Simulation summary

1. Mo3Cu2Al (space group P4/mmm): LDA density of states within about 0.2 eV of the Fermi level 0.561 states/eV per atom
2. r-BN (space group R3m), -0.75% biaxial strain in the (0001) plane: r²SCAN+rVV10 volume 8.6 Å³ per atom [measured: unstrained BN (F-43m): volume = 5.91 Å³/atom (diffraction)]
3. tetragonal InIrY2 (space group P4/mmm): PBEsol lowest optical phonon at the zone centre (negative if imaginary) 78.96 cm⁻¹
4. tetragonal SnIn2AgAu2 (space group P-4m2): PBEsol density of states within about 0.2 eV of the Fermi level 0.338 states/eV per atom, shear modulus (Hill average) 14.44 GPa, Young's modulus (Hill average) 40.90 GPa, elastic constant C11 106.7 GPa, elastic constant C12 72.22 GPa, elastic constant C13 69.73 GPa
5. CsAuS (space group Cmcm): r2SCAN lowest optical phonon at the zone centre (negative if imaginary) 26.91 cm⁻¹
6. trigonal ordered HgSe0.125Te0.875 (space group P3m1): r2SCAN density 7.684 g/cm³, mean distance to the nearest neighbour 2.815 Å, lattice constant a 4.611 Å, lattice constant c 30.25 Å, mean distance from the Hg site to its 4 nearest neighbours 2.828 Å
7. zincblende BeO: PBEsol mean lattice thermal conductivity at 300 K 429.4 W/(m K), mean lattice thermal conductivity at 300 K with a single isotope of each element 440.8 W/(m K) [measured: BeO (P63mc): thermal conductivity = 270 W/(m K) (ceramic, 298 to 573 K)]
8. tetragonal Bi2Mg2Sr (space group I4/mmm), (001) biaxial strain, ε = -2%: SevenNet-l3i5+D3(BJ) (machine-learned potential) energy relative to the unstrained cell 4.214 meV/atom, mean in-plane stress, positive in tension -1.134 GPa
9. trigonal ZnLiRbF6 (space group P312), [0001] axis strained by +1.5%, remaining dimensions unchanged: BEEF-vdW energy relative to the unstrained cell 0.031 meV/atom, uniaxial stress, positive in tension 0.452 GPa
10. rhombohedral Zn4CdS2Te3 (space group R3m), (10-10) biaxial strain, ε = +0.8%: MACE-MPA-0+D3(BJ) (machine-learned potential) volume 26.1 Å³ per atom
11. monoclinic HgSb2Se2Cl2 (space group C2/m), +2.4% biaxial strain in (001), no Poisson relaxation: PET-OMAD-S+D3(BJ) (machine-learned potential) energy relative to the unstrained cell 6.672 meV/atom, mean in-plane stress, positive in tension 1.628 GPa
12. orthorhombic HfNb2TaN4 (space group Pmm2): r2SCAN volume 11.1 Å³ per atom
13. rhombohedral Pd4Mo (space group R-3m), (0001) biaxial strain, ε = -0.75%: r2SCAN volume 14.8 Å³ per atom
14. monoclinic NiP2 (space group C2/c): PBEsol formation energy -0.43 eV per atom [measured: formation enthalpy = -129 kJ/mol (powder, thermochemical tables)]
15. Ta2Ti3CN4 (space group P-6m2): PET-OMat-S (machine-learned potential) (remark: without LO-TO splitting) highest zone-center phonon frequency 677 cm⁻¹
16. tetragonal PtCo2Ni (space group P4/mmm): HISS volume 13.2 Å³ per atom
17. rhombohedral ZnPb4S5 (space group R-3m): PBEsol volume 23.5 Å³ per atom
18. PbSi3C3Sn (space group Pm): mBEEF calculated band gap 0.00 eV
19. hexagonal Ru6VW (space group P-6m2): PET-MAD-S 1.6 (machine-learned potential) lowest optical phonon at the zone centre (negative if imaginary) 85.97 cm⁻¹
20. orthorhombic AlFeCr2 (space group Pmmm), (001) biaxial strain, ε = -1.2%: PET-OMat-S (machine-learned potential) (remark: without LO-TO splitting) highest zone-center phonon frequency 415 cm⁻¹
21. tetragonal ScBaLiSb2 (space group I-4m2): HSE06 volume 30.1 Å³ per atom
22. rhombohedral AlGaB3N5 (space group R3m), +1.5% biaxial strain in (0001), no Poisson relaxation: HSE06 calculated smallest direct gap 4.959 eV, energy relative to the unstrained cell 7.264 meV/atom, mean in-plane stress, positive in tension 9.647 GPa
23. rhombohedral SrS2O6 (space group R3): rVV10 volume 18.8 Å³ per atom
24. MoNbNi (space group Ima2): PBEsol density of states within about 0.2 eV of the Fermi level 0.951 states/eV per atom, shear modulus (Hill average) 102.5 GPa, Young's modulus (Hill average) 269.2 GPa, Drude plasma energy (mean over directions) 3.512 eV, resistivity times mean free path, ρλ (mean over directions) 11.86 10⁻¹⁶ Ω m², Poisson's ratio (Hill average) 0.313
25. Ru5Ga (space group Cmmm), on the lattice of Fe5Ga: optB88-vdW density of states within about 0.2 eV of the Fermi level 0.905 states/eV per atom
26. tetragonal W2Ca3N6 (space group I4/mmm), (001) biaxial strain, ε = -2.4%: PET-MAD-S 1.6 (machine-learned potential) energy relative to the unstrained cell 17.32 meV/atom, mean in-plane stress, positive in tension -8.540 GPa
27. YNaSe2 (space group P-3m1): PET-OMat-S+D3(BJ) (machine-learned potential) mean lattice thermal conductivity at 300 K 3.920 W/(m K), lattice thermal conductivity across the c axis at 300 K 5.041 W/(m K), lattice thermal conductivity along the c axis at 300 K 1.676 W/(m K), mean lattice thermal conductivity at 300 K with a single isotope of each element 3.981 W/(m K)
28. rhombohedral InCa2IO6 (space group R3): r2SCAN formation energy -1.70 eV per atom
29. tetragonal Al3Co4Si (space group P4/mmm): LDA (remark: doubtful) formation energy -0.69 eV per atom
30. monoclinic CdCN2 (space group C2/m): HSE06+BSE refractive index at 589 nm with excitons 2.150
31. CuPd2In (space group Fm-3m), on the lattice of HfPd2In: HSE06 (remark: without LO-TO splitting) highest zone-center phonon frequency 130 cm⁻¹
32. orthorhombic ZnRu3 (space group Pmmm): PBEsol lowest optical phonon at the zone centre (negative if imaginary) 131.7 cm⁻¹